At the MACE-MPA-0 (machine-learned potential) level, AgHZnP2O7 in P-1 shows a shear modulus (Hill average) of 19.79 GPa, a Young's modulus (Hill average) of 50.90 GPa, a Poisson's ratio (Hill average) of 0.286, a longitudinal speed of sound in a polycrystal of 4.062 km/s, a transverse speed of sound in a polycrystal of 2.224 km/s and an elastic Debye temperature of 322.1 K.
At the PBE+D3 level, the cadmium mercury telluride CdHgTe2 in P-4m2 shows a shear modulus (Hill average) of 14.43 GPa, a Young's modulus (Hill average) of 39.57 GPa, an elastic constant C11 of 73.64 GPa, an elastic constant C12 of 32.07 GPa and an elastic constant C13 of 46.35 GPa.
According to PET-OMAD-S (machine-learned potential), wurtzite SiGe in P63mc has a shear modulus (Hill average) of 47.15 GPa, a Young's modulus (Hill average) of 117.5 GPa, an energy relative to the P3m1 structure of -0.47 meV/atom, a Poisson's ratio (Hill average) of 0.246, a Vickers hardness (empirical estimate) of 7.120 GPa and a longitudinal speed of sound in a polycrystal of 5.952 km/s.
At the PET-OMat-S (machine-learned potential) level, the La-Pt-Zn compound La2PtZn in P4/mmm shows a shear modulus (Hill average) of 14.35 GPa, a Young's modulus (Hill average) of 39.78 GPa, an elastic constant C11 of 91.72 GPa, an elastic constant C12 of 50.12 GPa, an elastic constant C13 of 45.55 GPa and an elastic constant C33 of 66.53 GPa.
According to PET-MAD-S 1.6 (machine-learned potential), W5GeSi9 in Fmm2 has a shear modulus (Hill average) of 172.3 GPa and a Young's modulus (Hill average) of 401.3 GPa.
At the PET-MAD-S 1.6+D3(BJ) (machine-learned potential) level, SnTiS4 in P3m1 shows a shear modulus (Hill average) of 23.54 GPa, a Young's modulus (Hill average) of 59.22 GPa, an elastic constant C11 of 137.1 GPa, an elastic constant C12 of 35.60 GPa, an elastic constant C13 of 10.39 GPa and an elastic constant C33 of 43.93 GPa.
According to DFT-PBEsol, titanium orthosilicate in P2 has a shear modulus (Hill average) of 18.87 GPa and a Young's modulus (Hill average) of 38.43 GPa.
At the PET-OMat-S (machine-learned potential) level, the gold bismuth sulfide Au2BiS3 in P21/c shows a shear modulus (Hill average) of 12.10 GPa, a Young's modulus (Hill average) of 32.01 GPa, a Poisson's ratio (Hill average) of 0.323, a longitudinal speed of sound in a polycrystal of 2.453 km/s, a transverse speed of sound in a polycrystal of 1.255 km/s and an elastic Debye temperature of 142.8 K.
According to rev-vdW-DF2, indium nitride in P63/mmc has a shear modulus (Hill average) of 37.16 GPa, a Young's modulus (Hill average) of 103.2 GPa, an energy relative to the wurtzite structure of 338.2 meV/atom and a Poisson's ratio (Hill average) of 0.389.
At the PET-OMat-S (machine-learned potential) level, B2 AgMg shows a shear modulus (Hill average) of 28.20 GPa, a Young's modulus (Hill average) of 73.50 GPa, an elastic constant C11 of 79.41 GPa, an elastic constant C12 of 53.61 GPa, an elastic constant C44 of 47.26 GPa and a Poisson's ratio (Hill average) of 0.303. In experiments on it, the C11 is 84 GPa (B2, single crystal, 298 K), the C12 is 56.35 GPa (beta', single crystal, 300 K) and the C44 is 48 GPa (B2, single crystal, 298 K).
According to DFT-PBEsol, the lutetium gallium oxide LuGaO3 in P63cm has a shear modulus (Hill average) of 81.87 GPa, a Young's modulus (Hill average) of 212.9 GPa, an elastic constant C11 of 247.7 GPa, an elastic constant C12 of 117.2 GPa, an elastic constant C13 of 140.7 GPa and an elastic constant C33 of 328.0 GPa.
At the CHGNet 0.3.0 (machine-learned potential) level, lutetium pyrosilicate in C2/m shows a shear modulus (Hill average) of 57.52 GPa, a Young's modulus (Hill average) of 152.4 GPa, a Poisson's ratio (Hill average) of 0.325, a longitudinal speed of sound in a polycrystal of 6.005 km/s, a transverse speed of sound in a polycrystal of 3.056 km/s and an elastic Debye temperature of 437.0 K. Experimentally, it has a Young's modulus of 178 GPa.
According to DFT (LDA), PbSrZr2O6 in Fm-3m has a shear modulus (Hill average) of 91.78 GPa, a Young's modulus (Hill average) of 235.3 GPa, an elastic constant C11 of 361.7 GPa, an elastic constant C12 of 88.87 GPa and an elastic constant C44 of 70.05 GPa.
At the DFT-PBE level, trigonal tellurium shows a shear modulus (Hill average) of 14.75 GPa, a Young's modulus (Hill average) of 35.83 GPa, an elastic constant C11 of 29.01 GPa, an elastic constant C12 of 6.91 GPa and an elastic constant C13 of 20.01 GPa. Experimentally, it has a shear modulus of 16 GPa (trigonal), a Young's modulus of 41 GPa, a C11 of 34.4 GPa (single crystal), a C12 of 8.45 GPa (single crystal) and a C13 of 24.9 GPa (single crystal).
According to DFT-PBE, HgSiNP in P3m1 has a shear modulus (Hill average) of 42.67 GPa, a Young's modulus (Hill average) of 110.0 GPa, an elastic constant C11 of 139.5 GPa, an elastic constant C12 of 51.24 GPa, an elastic constant C13 of 48.97 GPa and an elastic constant C33 of 222.4 GPa.
At the DFT (LDA) level, monoclinic indium monoselenide in C2/m shows a shear modulus (Hill average) of 18.14 GPa and a Young's modulus (Hill average) of 46.13 GPa.
According to PET-OMAD-S (machine-learned potential), AlIn3N2Sb2 in Pmm2 has a shear modulus (Hill average) of 10.46 GPa and a Young's modulus (Hill average) of 29.78 GPa.
According to MACE-MPA-0 (machine-learned potential), the tantalum vanadium silicide TaVSi2 in R-3m has a shear modulus (Hill average) of 64.75 GPa, a Young's modulus (Hill average) of 165.0 GPa, an elastic constant C11 of 219.1 GPa, an elastic constant C12 of 48.33 GPa, an elastic constant C13 of 102.6 GPa and an elastic constant C33 of 150.3 GPa.
At the DFT-PBEsol level, AlInCO in P63mc shows a shear modulus (Hill average) of 88.85 GPa, a Young's modulus (Hill average) of 226.0 GPa, an elastic constant C11 of 296.2 GPa, an elastic constant C12 of 94.47 GPa and an elastic constant C13 of 88.20 GPa.
According to PET-OMat-S (machine-learned potential), Ba2BiVO6 in P4/mmm has a shear modulus (Hill average) of 69.52 GPa, a Young's modulus (Hill average) of 172.9 GPa, an elastic constant C11 of 227.6 GPa, an elastic constant C12 of 63.67 GPa, an elastic constant C13 of 51.75 GPa and an elastic constant C33 of 223.9 GPa.
According to MACE-MPA-0+D3(BJ) (machine-learned potential), the potassium lanthanum hafnium oxide KLaHf2O6 in P4/mmm has a shear modulus (Hill average) of 92.15 GPa, a Young's modulus (Hill average) of 235.8 GPa, an elastic constant C11 of 325.5 GPa, an elastic constant C12 of 84.75 GPa, an elastic constant C13 of 107.8 GPa and an elastic constant C33 of 356.3 GPa.
At the GFN1-xTB (tight binding) level, NaCl-type gallium nitride shows a shear modulus (Hill average) of 64.83 GPa, a Young's modulus (Hill average) of 163.0 GPa, an elastic constant C11 of 203.0 GPa, an elastic constant C12 of 66.45 GPa, an elastic constant C44 of 62.62 GPa and a Poisson's ratio (Hill average) of 0.257. As measured, GaN (P63mc) has a shear modulus of 123 GPa (isotropic average of measured elastic constants), a Young's modulus of 320 GPa and a Poisson's ratio of 0.183 (298 K).
According to SevenNet-l3i5 (machine-learned potential), the Ni-Pd-Cu-Sn compound Ni2PdCuSn4 in P2/m has a shear modulus (Hill average) of 20.05 GPa and a Young's modulus (Hill average) of 56.25 GPa.
At the PET-OMat-S (machine-learned potential) level, the Pt-In-Sn compound PtInSn in P-4m2 shows a shear modulus (Hill average) of 25.15 GPa, a Young's modulus (Hill average) of 69.00 GPa, a highest zone-centre vibration of the computed cell of 157.1 cm⁻¹, an energy relative to the Pmmn order of 0.569 meV/atom, a Poisson's ratio (Hill average) of 0.371 and a longitudinal speed of sound in a polycrystal of 3.442 km/s.